Calculated properties

We ran DFT-HSE06 on W6CoPtNi4 (Amm2) and found that its density of states N(E) averaged over approximately EF ± 0.4 eV is 0.516 states/eV per atom.
When BaPt₄O₈ (R3̄m) is calculated with AM05 (remark: doubtful: a missing or small moment may come from starting with too little spin, or none), the density of states N(E) averaged over approximately EF ± 0.4 eV is 0.671 states/eV per atom.
When Ca₂CrP₃ (P1̄) is calculated with SCAN+rVV10, the density of states N(E) averaged over approximately EF ± 0.4 eV is 0.384 states/eV per atom.
When VMo3S7Se (Cm) (-2% uniaxial strain along [001]) is calculated with DFT-r2SCAN, the density of states N(E) averaged over approximately EF ± 0.4 eV is 0.294 states/eV per atom.
We ran mBEEF on TaCu₆Al₅ (Cmmm) ((001) in-plane biaxial strain of +2.4%) and found that its density of states N(E) averaged over approximately EF ± 0.4 eV is 0.394 states/eV per atom.
When IrIn₂ (Fddd) ((001) in-plane biaxial strain of -3%) is calculated with DFT-r2SCAN, the density of states N(E) averaged over approximately EF ± 0.4 eV is 0.470 states/eV per atom, the energy relative to the unstrained structure is 26.42 meV/atom and the mean in-plane stress σ∥ (positive = tensile) is -7.426 GPa.
When CrPt₂Cd (P4/mmm) is calculated with AM05, the density of states N(E) averaged over approximately EF ± 0.4 eV is 0.779 states/eV per atom and the largest atomic spin magnetic moment is 2.346 μ_B.
We ran DFT-HSE06 on Zr₂Ti₂Ru₃N₇ (R3m) and found that its density of states N(E) averaged over approximately EF ± 0.4 eV is 0.210 states/eV per atom.
When TaWN₂ (P3̄m1) is calculated with AM05, the density of states N(E) averaged over approximately EF ± 0.4 eV is 0.355 states/eV per atom.
When Sr2NiO3Cl (P4/nmm) is calculated with r²SCAN+rVV10, the density of states N(E) averaged over approximately EF ± 0.4 eV is 0.253 states/eV per atom, the spin polarization P close to the Fermi level is 55.44 % and the largest atomic spin magnetic moment is 0.928 μ_B.
When In₆C₃N₂ (R3̄m) is calculated with vdW-DF-cx, the density of states N(E) averaged over approximately EF ± 0.4 eV is 0.106 states/eV per atom.
When Ta₂Ir₅RuGe₄ (I4/mmm) is calculated with rev-vdW-DF2, the density of states N(E) averaged over approximately EF ± 0.4 eV is 0.447 states/eV per atom.
When AlInBi₄Se₈ (P2/m) (-2% [100] uniaxial strain) is calculated with DFT-PBEsol (remark: doubtful: it relaxed to a cell whose proportions differ from the given one's by over 8%), the density of states N(E) averaged over approximately EF ± 0.4 eV is 0.419 states/eV per atom, the energy relative to the unstrained structure is 1.728 meV/atom and the uniaxial normal stress (compression negative) is -1.080 GPa.
We ran BLYP on MnAl₃ (P4₂/mnm) ((001) in-plane biaxial strain of +1.6%) and found that its density of states N(E) averaged over approximately EF ± 0.4 eV is 0.356 states/eV per atom, its spin polarization P close to the Fermi level is 1.16 % and its largest atomic spin magnetic moment is 0.947 μ_B.
We ran DFT-HSE06 on La₂Ag₃Al (Fmmm) (under +6.75% shear between [001] and [010]) and found that its density of states N(E) averaged over approximately EF ± 0.4 eV is 0.641 states/eV per atom.
We ran DFT (LDA) on CdSn₂S₃ (I4/mmm) (I4mm ordering) and found that its density of states N(E) averaged over approximately EF ± 0.4 eV is 0.088 states/eV per atom.
We ran rev-vdW-DF2 on Hf₂ZrNbS₈ (P3m1) (at 6 GPa) and found that its density of states N(E) averaged over approximately EF ± 0.4 eV is 0.244 states/eV per atom.
When BiSb₃S₃ (R3̄m) is calculated with r²SCAN-L, the density of states N(E) averaged over approximately EF ± 0.4 eV is 0.090 states/eV per atom.
We ran TPSS on HfZr₂Pd₄As₄ (Pm) (+2.25% [001] uniaxial strain) (remark: doubtful: the average over energy may be far from the value at the Fermi level itself, and can even change the other way) and found that its density of states N(E) averaged over approximately EF ± 0.4 eV is 0.242 states/eV per atom.
We ran DFT-PBEsol on VNi₂Si₃ (Fmmm) and found that its density of states N(E) averaged over approximately EF ± 0.4 eV is 0.496 states/eV per atom, its spin polarization P close to the Fermi level is -3.48 %, its largest atomic spin magnetic moment is 0.536 μ_B and its E − E(P4̄m2 ordering) is 51.89 meV/atom.
We ran DFT-PBEsol on LaCoNb2O7Cl (P4/mmm) and found that its density of states N(E) averaged over approximately EF ± 0.4 eV is 0.327 states/eV per atom, its spin polarization P close to the Fermi level is -81.67 % and its largest atomic spin magnetic moment is 2.539 μ_B. Experimentally, LaCoNb2O7Cl (P4/mmm) has an ordered moment of 3.5 μB (for Co, neutron powder diffraction).
We ran DFT-HSE06 on AgCu₂GaS₄ (Pmn2₁) and found that its density of states N(E) averaged over approximately EF ± 0.4 eV is 0.497 states/eV per atom.
We ran DFT-PBEsol on CsVAs₂Se₇ (C2) (lattice fixed to that of CsVAs₂S₇) and found that its density of states N(E) averaged over approximately EF ± 0.4 eV is 0.317 states/eV per atom.
We ran DFT-PBEsol on CeSi₂ (I4₁/amd) (remark: doubtful: the average over energy may be far from the value at the Fermi level itself, and can even change the other way) and found that its density of states N(E) averaged over approximately EF ± 0.4 eV is 2.000 states/eV per atom.
We ran GAM on Co₉ZnGa₂ (P4/mmm) and found that its density of states N(E) averaged over approximately EF ± 0.4 eV is 1.518 states/eV per atom, its spin polarization P close to the Fermi level is -79.89 % and its largest atomic spin magnetic moment is 1.747 μ_B.
When Ag₃TlGa₂Se₆ (C2/m) is calculated with BEEF-vdW, the density of states N(E) averaged over approximately EF ± 0.4 eV is 0.471 states/eV per atom.
When TaPt₆Pb (Amm2) is calculated with DFT-PBEsol, the density of states N(E) averaged over approximately EF ± 0.4 eV is 0.525 states/eV per atom.
When Hf₃Te (I4̄) is calculated with WC, the density of states N(E) averaged over approximately EF ± 0.4 eV is 0.674 states/eV per atom.
When MnPd2 (Fmmm) is calculated with PBEsol+SOC, the density of states N(E) averaged over approximately EF ± 0.4 eV is 0.597 states/eV per atom, the largest atomic spin magnetic moment is 3.613 μ_B and the maximum absolute m_orb over all atomic sites is 0.015 μ_B. Experiment gives MnPd2 (orthorhombic, Pnma) an ordered moment of 4 μB (powder, for Mn, sample with 32 at% Mn, neutron diffraction).
When Pb₄Zn₂Se₅Te (P3̄m1) is calculated with DFT-PBEsol, the density of states N(E) averaged over approximately EF ± 0.4 eV is 0.087 states/eV per atom, the arithmetic mean of the Voigt and Reuss shear moduli is 22.31 GPa, the polycrystalline Young's modulus (Hill) is 59.38 GPa, the second-order elastic constant C11 is 79.18 GPa, the second-order elastic constant C12 is 47.94 GPa and the second-order elastic constant C13 is 45.39 GPa.
We ran DFT-PBEsol on MnIr₄CuAl₂ (P4/mmm) and found that its density of states N(E) averaged over approximately EF ± 0.4 eV is 0.609 states/eV per atom and its largest atomic spin magnetic moment is 2.997 μ_B.
We ran rev-vdW-DF2 on TaW₃S₅Te₃ (P3m1) and found that its density of states N(E) averaged over approximately EF ± 0.4 eV is 0.238 states/eV per atom.